Calculated properties

formula, symmetry, experiment, functional, remark, mean atomic volume [Å3/atom]
ruthenium diselenide, "Pa-3, cubic", volume 17.41 Å³/atom (diffraction), r2SCAN, -, 17.7
beta-K2SO4-type thallous selenate, -, volume 18.91 Å³/atom (diffraction), HSE06, it relaxed far from the starting structure, 20.3
B2 CuY, -, -, PBEsol, -, 20.1
AgAsSe2, R-3m, volume 22.54 Å³/atom (diffraction), RPBE, -, 22.7
alpha-cuprous azide, -, -, RPBE, -, 29.9
indium monobromide, "Cmcm, orthorhombic", volume 32.67 Å³/atom (diffraction), SCAN, -, 32.5
cubic scandium(III) nitride, -, volume 10.94 Å³/atom (diffraction), r2SCAN+rVV10, -, 11.3
B2 rhodium aluminide, "Pm-3m, cubic", -, vdW-DF2, -, 14.3
ZnSb2O6, P42/mnm, volume 11.19 Å³/atom (diffraction), vdW-DF-cx, -, 11.5
L12 ZrRh3, Pm-3m, volume 15.06 Å³/atom (diffraction), LAK, -, 15.9
sodium octaborate, "P2₁/c, monoclinic", volume 10.70 Å³/atom (diffraction), vdW-DF3-opt2, -, 10.3
GeP₄Rb₄S₁₂, "C2/c, monoclinic", "volume 27.35 Å³/atom (293 K, diffraction)", r2SCAN+D3, -, 26.9
D022 niobium trialuminide, -, -, vdW-DF2, -, 16.6
potassium lutetium double tungstate, "C2/c, monoclinic", "volume 12.78 Å³/atom (293 K, diffraction)", HSE06, -, 13.0
α-NiS, P63/mmc, volume 13.60 Å³/atom (diffraction), BLYP, -, 14.6
hcp holmium, "P6₃/mmc, hexagonal", volume 31.12 Å³/atom (diffraction), r2SCAN, -, 31.8
L12 FePd3, Pm-3m, -, PBE, -, 14.7
defect chalcopyrite zinc gallium sulfide, -, -, MS2, -, 20.9
rock-salt rubidium hydride, -, volume 27.50 Å³/atom (diffraction), "MACE-MPA-0 (a learned potential that was trained on PBE), at its own relaxed structure and not DFT's", -, 26.9
AgTe₂Tl, "I-4m2, tetragonal", volume 29.23 Å³/atom (diffraction), LDA, -, 26.8
molybdenum oxide dichloride, "C2/m, monoclinic", -, BLYP, it relaxed far from the starting structure, 35.0
ReO3-type scandium(III) fluoride, -, "volume 16.15 Å³/atom (300 K, diffraction)", r2SCAN+D4, -, 16.3
lawsonite (CaAl₂Si₂O₇(OH)₂·H₂O), "Cmcm, orthorhombic", "volume 8.88 Å³/atom (295 K, diffraction)", optB88-vdW, -, 9.0
B₂₁W₅, "P6₃/m, hexagonal", -, RPBE, -, 8.7
BiTeCl, P63mc, -, SCAN, -, 33.8
Cs2Cd3Te4, Ibam, volume 37.08 Å³/atom (diffraction), revPBE, -, 43.4
ThSi2, P6/mmm, volume 19.35 Å³/atom (diffraction), vdW-DF-cx, -, 20.1
L10 FePt, P4/mmm, volume 13.70 Å³/atom (diffraction), optB86b-vdW, -, 13.7
antifluorite diberyllium carbide, -, volume 6.77 Å³/atom (diffraction), PBEsol, -, 6.7
SrB6, Pm-3m, -, PBE+D3, -, 10.3
BiO₁₂Pb₃V₃, "Cc, monoclinic", -, RPBE, -, 18.7
terbium indate, "P6₃cm, hexagonal", "volume 14.14 Å³/atom (273 K, diffraction)", BEEF-vdW, -, 14.7